DFT results

[MACE-MPA-0 (machine-learned potential)] HfSiO4 [F-43m], -2.4% uniaxial strain along [110]: volume = 23.3 Å³/atom; vs experimental value: unstrained HfSiO4 (I41/amd): volume 10.73 Å³/atom (diffraction)
[vdW-DF2] Fe7Co3 [P3m1]: volume = 12.3 Å³/atom
[HSE] double perovskite strontium aluminum tantalate [Fm3̄m, No. 225]: volume = 11.8 Å³/atom
[GGA-PBEsol] FeGeRuZr [F4̄3m, No. 216]: volume = 14.1 Å³/atom